Simulation summary

Formula, Space group, System, experiment, Theory, Cell volume per atom [Å^3/atom]
MnFeNi2, "Imm2, No. 44", -1% (100) biaxial strain, -, PET-OMat-S (machine-learned potential), 10.9
face-centered cubic ruthenium, -, -, Ru (P63/mmc): volume = 13.57 Å³/atom (diffraction), DFT (PBEsol), 13.4
BaMoS4, I41/a, -2% uniaxial strain along [001], -, r2SCAN meta-GGA, 28.4
hcp K, P63/mmc, -, "K (Im-3m): volume = 71.77 Å³/atom (66 K, diffraction)", PET-MAD-S 1.6 (machine-learned potential), 76.7
bismuth niobate (BiNbO4), "Cmmm, No. 65", pressurized to 8 GPa, BiNbO4 (P-1) at ambient pressure: volume = 13.55 Å³/atom (diffraction), DFT (PBEsol), 13.3
HfZr3O8, "P-4m2, No. 115", -, -, PET-OMat-S (machine-learned potential), 11.5
BaSnZr2O6, "Pmm2, No. 25", -, -, r2SCAN meta-GGA, 14.8
A15 V3Pt, "Pm-3n, No. 223", -, volume = 13.89 Å³/atom (diffraction), DFT (PBEsol), 13.4